Simulation summary

Formula	Symmetry	System	Functional	Remark	Result	measured
Nb4ZrN5	R-3m	-	LDA	-	density 8.365 g/cm³; mean distance to the nearest neighbour 2.186 Å; lattice constant a 3.110 Å; lattice constant c 37.89 Å; mean distance from the Zr site to its 6 nearest neighbours 2.237 Å	-
ZnSb2P2I2	R3m, #160	-	MACE-MPA-0 (machine-learned potential)	doubtful: it includes the strain energy of another functional's geometry	energy of formation 0.02 eV/atom	-
Co6IrNi	P-6m2, #187	-	LDA	-	net moment 1.27 μB/atom	-
LaYGa2O6	P4/mmm, #123	with the lattice vectors of LaYAl2O6	SevenNet-0 (machine-learned potential)	-	shear modulus (Hill average) 95.17 GPa; Young's modulus (Hill average) 255.1 GPa; elastic constant C11 415.9 GPa; elastic constant C12 194.5 GPa; elastic constant C13 186.3 GPa; elastic constant C33 426.8 GPa	-
Ga3AlN4	Pm, #6	(001) plane strained biaxially by -0.75%	GGA-PBEsol	-	volume 11.0 Å³/atom	-
Co2Cu3Al2	R3m, #160	-	GGA-PBEsol	-	volume 12.0 Å³/atom	-
Na2IrO3	C2/m	-	GGA-PBEsol	-	energy of formation -1.25 eV/atom	-
SnIn2GeO6	P-6m2, #187	P = 16 GPa	GGA-PBE	-	volume 12.3 Å³/atom	-
SiSn	F-43m, #216	+2% strain along the [111] axis, no transverse cell relaxation	GFN1-xTB (tight binding)	without LO-TO splitting	top optical phonon 352 cm-1	-
SrTl	Pm-3m, #221	-	WC	-	volume 33.1 Å³/atom	volume = 32.58 Å³/atom (diffraction)
sinoite (disilicon dinitride oxide)	-	-	GGA-PBE	-	lowest optical phonon at the zone centre (negative if imaginary) 174.9 cm⁻¹; mean electronic relative permittivity 3.362; long-wavelength refractive index (mean over directions) 1.833	refractive index = 1.74 (sinoite, at 589 nm, least principal value)
NaIO2Br2	Cmcm	-	LAK	doubtful: it includes the strain energy of another functional's geometry	energy of formation -0.85 eV/atom	-
distrontium iridium tetroxide	I4/mmm, #139	P = 4.5 GPa	GGA-PBE	-	density of states within about 0.2 eV of the Fermi level 0.527 states/eV per atom	-
CdSnSe2	P4mm, #99	-	MACE-MPA-0 (machine-learned potential)	doubtful: it includes the strain energy of another functional's geometry	energy of formation -0.26 eV/atom	-
AgBiO2	P4mm, #99	P = 1.5 GPa	PET-OMAD-S (machine-learned potential)	-	volume 14.7 Å³/atom	-
Y3Al2	P42/mnm	+2.4% uniaxial strain along [001]	LDA	-	density of states within about 0.4 eV of the Fermi level 1.159 states/eV per atom; energy relative to the unstrained cell 3.207 meV/atom; uniaxial stress, positive in tension 1.768 GPa	-